| crystal | space group | system | theory | result | experimental value |
|---|---|---|---|---|---|
| NaH3NBr | P2_1, No. 4 | - | DFT-PBEsol | formation energy per atom -0.82 eV/atom | - |
| Sc5Sb4S | I4/m, No. 87 | - | DFT (r2SCAN) | formation energy per atom -1.30 eV/atom | - |
| Sn5Ge3O8 | I4mm | - | mBJ | median optical transition energy 4.952 eV | - |
| CsBiF4 | C2, No. 5 | - | DD-r2SCANH | calculated electronic band gap 8.31 eV | - |
| MoSn3S6Se2 | C2/m, No. 12 | at 2 GPa | DFT (r2SCAN) | density of states N(E) averaged over approximately EF ± 0.4 eV 0.459 states/eV per atom | - |
| wurtzite ZnTe | P6_3mc, No. 186 | - | AM05 | calculated electronic band gap 1.28 eV | ZnTe (P63mc): band gap = 2.3 eV (nanostructure, micro-photoluminescence of single nanowires at room temperature) |
| Pd2Ga3 | P6_3/mmc, No. 194 | - | DFT (r2SCAN) | formation energy per atom -0.45 eV/atom | - |
| ScGa2AlN4 | I-4, No. 82 | - | DFT-PBEsol | calculated electronic band gap 2.93 eV | - |
| Na2ZrSeO6 | R-3, No. 148 | +2% biaxial strain in the (0001) plane | hybrid DFT (HSE06) | ε⊥ (normal to the (0001) plane) -1.298 % | - |
| ordered Hf0.625Zr0.375N | P2/m, No. 10 | -0.75% biaxial strain in the (001) plane | DFT (r2SCAN) | average volume per atom 11.6 Å3/atom | - |
| GeTeF6 | R-3 | - | DFT-PBEsol | harmonic mean of the directional hole effective masses 0.158 m₀; G_VRH 19.67 GPa; aggregate Young's modulus Y (VRH) 53.04 GPa; second-order elastic constant C11 85.33 GPa; second-order elastic constant C12 36.05 GPa | - |
| Sr2SnO4 | Fddd, No. 70 | - | DD-r2SCANH | calculated electronic band gap 5.39 eV | Sr2SnO4 (Cmce): optical gap = 4.6 eV (roughly, at an unstated temperature, by optical absorption) |